DFT results

r2SCAN+rVV10 gives ordered Sn0.375Si0.125Ge0.5 (P3m1) (+1% strain applied along the [0001] axis) a computed band gap of 0.00 eV.
RPBE gives anatase TiO2 (I41/amd) (-1% biaxial strain in the (110) plane) a computed minimum direct band gap of 2.334 eV. Experiment gives unstrained TiO2 (anatase, I41/amd) a smallest direct gap of 3.98 eV (experiment quoted from earlier work).
PBEsol gives petedunnite (ZnCaSi2O6) (strained +1.5% in shear between [100] and [010]) a conduction-band effective mass of 0.40 m0.
r2SCAN gives Li2CdSnS4 (Pmn21) (+1.5% biaxial strain in the (010) plane) a computed minimum direct band gap of 2.377 eV. As measured, unstrained Li2CdSnS4 (Pmn21) has an optical gap of 3.26 eV (diffuse-reflectance spectroscopy).
PBE predicts that L12 PdCu3 (Pm-3m) has a Poisson's ratio from the Hill-averaged bulk and shear moduli of 0.352, a polycrystalline P-wave velocity of 4.687 km/s, an aggregate shear-wave velocity VS of 2.240 km/s and a θD from elastic constants of 319.8 K. In experiments on PdCu3 (Fm-3m), the Debye temperature is 323 K (calorimetric, disordered).
PBE gives Hf2Zr2NbN5 (I4/mmm) (-2% biaxial strain in the (110) plane) a volume per atom of 11.3 Å³/atom.
PBE gives GeZr2TiO8 (C222) a computed band gap of 2.89 eV.
SevenNet-l3i5 (machine-learned potential) gives a nanosheet of platinum telluride PtTe2 a mean 2D Young's modulus of 18.67 N/m.
PBE predicts that HfSi3C2Ge2 (P3m1) (on the lattice of PbSi3C2Ge2) has a mean distance to the closest neighbouring atom of 2.237 Å and a ⟨dNN⟩ (Hf site, 10-fold coordination) of 3.109 Å.
PBE+D3(BJ) gives the titanium sulfide TiS2 (P-3m1) (ε_biax = +1% in the (0001) plane) an a of 3.391 Å, a c-axis lattice parameter of 5.490 Å, a calculated density of 3.403 g/cm3, a mean distance to the closest neighbouring atom of 2.416 Å, a minimum first-shell distance around S of 2.416 Å and a distance from S to its farthest first-shell neighbor of 2.416 Å. Experiment gives unstrained TiS2 (CdI2 type, P-3m1) a = 3.408, c = 5.701 Å. Experiment gives unstrained TiS2 (P-3m1) a density of 3.22 g/cm³ (293 K).
PBEsol predicts that Ta3V intermetallic (P2/m) (ε_biax = +0.8% in the (001) plane) has a volume per atom of 16.7 Å³/atom.
PBEsol predicts that Cs2RbInF6 (Fm-3m) (-3% uniaxial strain along [111]) has a ΔE vs. the undeformed cell of 1.192 meV per atom and a uniaxial stress σ (positive in tension) of -0.652 GPa.